At the rev-vdW-DF2 level, TiPt2SSe5 (P3m1) (biaxial ε_∥ = +2%, (0001) plane) shows a volume per atom of 21 A^3/atom. According to SevenNet-0 (machine-learned potential), tantalum cobalt aluminum arsenide (Ta2Co2AlAs) (I-42d) has a volume per atom of 16 A^3/atom. According to WC, InGaAl2O6 (Cm) has a volume per atom of 10 A^3/atom. According to DFT-PBEsol, ZrPo (P63/mmc) has a volume per atom of 25 A^3/atom. Measurements on it find a volume of 24.30 Å³/atom (diffraction). According to PET-OMat-S (machine-learned potential), intermetallic TaNb10 (C2/m) has a volume per atom of 18 A^3/atom. At the rev-vdW-DF2 level, lead monoselenide (P63mc) shows a volume per atom of 32 A^3/atom. Experiment gives PbSe (Fm-3m) a volume of 28.45 Å³/atom (120 K, diffraction). According to DFT-PBEsol, intermetallic TiRuCu (I4mm) has a volume per atom of 14 A^3/atom. At the vdW-DF2 level, ordered Cd0.25Hg0.75Se (R3m) shows a volume per atom of 34 A^3/atom. According to DFT-PBEsol, lanthanum copper oxide (LaCu3O4) (Pm-3n) (under 8 GPa) has a volume per atom of 11 A^3/atom. At the SevenNet-0 (machine-learned potential) level, scheelite-type calcium molybdenum oxide (I41/a) (biaxial ε_∥ = -1%, (001) plane) shows a volume per atom of 13 A^3/atom. When unstrained CaMoO4 (I41/a) is measured, the volume is 12.98 Å³/atom (diffraction). At the DFT-PBEsol level, Ni3AgSb2Bi (Cm) (uniaxial [001] strain of -0.75%) shows a volume per atom of 18 A^3/atom. According to DFT (r2SCAN), SrHgGeSe4 (Ama2) (under 1 GPa) has a volume per atom of 28 A^3/atom. In the lab, SrHgGeSe4 (Ama2) at ambient pressure shows a volume of 27.61 Å³/atom (293 K, diffraction). According to DFT (r2SCAN), Mg3Nb6O11 (P-3m1) (-1.5% biaxial strain in the (0001) plane) has a volume per atom of 12 A^3/atom. As measured, unstrained Mg3Nb6O11 (P-3m1) has a volume of 11.80 Å³/atom (diffraction). At the DFT-PBEsol level, HgCd3SeTe3 (Cm) shows a volume per atom of 33 A^3/atom. At the PET-OMat-S (machine-learned potential) level, TaGeAs (P4/nmm) shows a volume per atom of 17 A^3/atom. According to HSEsol, SnTe (Pm-3m) (at 4 GPa) has a volume per atom of 26 A^3/atom. When SnTe (Fm-3m) at ambient pressure is measured, the volume is 31.55 Å³/atom (diffraction). At the HSE06+D3 level, C6Cl4O2 (P21/c) (+1.5% biaxial strain in the (001) plane) shows a volume per atom of 18 A^3/atom. Experimentally, unstrained C6Cl4O2 (P21/c) has a volume of 16.71 Å³/atom (123 K, diffraction). At the MACE-MPA-0 (machine-learned potential) level, cesium erbium sulfide (CsErS2) (R-3m) shows a volume per atom of 29 A^3/atom. According to DFT-PBEsol, Sr4Zr3O10 (I4/mmm) (+1% uniaxial strain along [110]) has a volume per atom of 15 A^3/atom. According to DFT (r2SCAN), zinc cadmium oxide (Zn2CdO3) (Cmc21) has a volume per atom of 13 A^3/atom. At the vdW-DF3-opt2 level, Ge2TiSiO8 (Pmmm) shows a volume per atom of 9 A^3/atom. According to SG4, thallous nitrite (P3121) (biaxial ε_∥ = -2.4%, (0001) plane) has a volume per atom of 16 A^3/atom. According to SCAN+rVV10, magnesium hafnium nitride (MgHfN2) (P3m1) has a volume per atom of 12 A^3/atom. According to PET-OMAD-S (machine-learned potential), Ca2CrP3 (P-1) has a volume per atom of 19 A^3/atom.